According to MACE-MPA-0 (machine-learned potential), Na2H2OTe in Pm (uniaxial strain ∥ [010]: -2%) has a mean atomic volume of 18.5 Å^3/atom.
According to optB86b-vdW, CuAsH4 in Cmmm (at 4 GPa) has a mean atomic volume of 8.5 Å^3/atom.
At the PET-OMat-S (machine-learned potential) level, K3NaFeCl6 in R-3m shows a mean atomic volume of 30.0 Å^3/atom. As measured, K3NaFeCl6 (R-3c) has a volume of 25.49 Å³/atom (10 K, diffraction).
According to CHGNet 0.3.0 (machine-learned potential), LiFeP2O7 in P21 ((001) in-plane biaxial strain of +1.5%) has a mean atomic volume of 12.5 Å^3/atom. Measurements on unstrained LiFeP2O7 (P21) find a volume of 11.51 Å³/atom (diffraction).
At the SevenNet-l3i5 (machine-learned potential) level, K2WCl6 in Fm-3m shows a mean atomic volume of 28.4 Å^3/atom.
At the GGA-PBE level, CuAlCr4S8 in F-43m ((111) in-plane biaxial strain of +1%) shows a mean atomic volume of 17.9 Å^3/atom.
According to DFT-LDA, MnFeCo3Pd3 in Pmmm has a mean atomic volume of 11.9 Å^3/atom.
At the GGA-PBEsol level, ZnSiO3 in Cm (uniaxial strain ∥ [001]: -1%) shows a mean atomic volume of 9.9 Å^3/atom. In experiments on unstrained ZnSiO3 (C2/c), the volume is 11.05 Å³/atom (diffraction).
At the SevenNet-l3i5 (machine-learned potential) level, Si5C7 in Cm (+0.5% biaxial strain in the (010) plane) shows a mean atomic volume of 11.0 Å^3/atom.
At the PBE+D3(BJ) level, ordered Ga0.75Al0.25Te0.125Se0.875 in P3m1 shows a mean atomic volume of 25.2 Å^3/atom.
At the GGA-PBEsol level, CuAu-ordered Ga2PAs in P-4m2 shows a mean atomic volume of 21.3 Å^3/atom.
At the PBE+D3(BJ) level, WNbS3Te in P3m1 ((0001) in-plane biaxial strain of +1.6%) shows a mean atomic volume of 19.6 Å^3/atom.
According to PBE+D3(BJ), SbB7N8 in Pmm2 has a mean atomic volume of 10.0 Å^3/atom.
According to GGA-PBEsol, Y4BiAsO4 in C2/m (uniaxial strain ∥ [010]: -3%) has a mean atomic volume of 18.5 Å^3/atom.
According to BLYP, MgZn2O3 in P63mc has a mean atomic volume of 12.7 Å^3/atom.
At the MACE-MPA-0 (machine-learned potential) level, Ti2HfCN2 in P3m1 shows a mean atomic volume of 10.6 Å^3/atom.